monoclinic Sr₅CdO₆ in C2/m was studied in DFT (PBEsol), where its Debye temperature derived from elastic moduli equals 399.6 K.
As measured, unstrained MgTiO3 (R-3) has a volume of 10.25 Å³/atom (diffraction). geikielite (MgTiO₃) (-2.4% uniaxial strain parallel to [11̄00]) was studied in rigid-ion Morse (force field), where its mean atomic volume equals 10.5 Å³/atom.
Ag3Cu in Pm-3m was studied in HSE06 hybrid DFT, where its softest optical mode frequency at q = 0 (negative if unstable) equals 106.7 cm-1.
Within r2SCAN meta-GGA, tetragonal YZr₃ in P4/mmm is found to have a lattice parameter a of 3.197 Å, a lattice parameter c of 9.991 Å, a volumetric mass density of 5.895 g/cm3 and a mean NN distance of 3.183 Å.
triclinic SnPb₃Ge₄Si₄ in P1 was studied in r2SCAN meta-GGA, where its volumetric mass density equals 5.939 g/cm3, its mean NN distance equals 2.495 Å, its lattice parameter a equals 7.286 Å, its b lattice parameter equals 7.344 Å, its lattice parameter c equals 7.352 Å and its average distance d_avg from Sn to the 4 nearest atoms equals 2.699 Å.
Within vdW-DF-cx, cubic Y₂ZnAl in Fm3̄m is found to have a mean atomic volume of 22.4 Å³/atom.
Within DFT-LDA, Zr2MoAu in Fm-3m is found to have an average DOS within approximately ±0.2 eV of the Fermi level of 0.779 states/eV per atom and an average Fermi velocity of 4.068 10⁵ m/s.
Within HSE06 hybrid DFT, tetragonal BaAgO₂ in P4/mmm is found to have a mean atomic volume of 16.7 Å³/atom.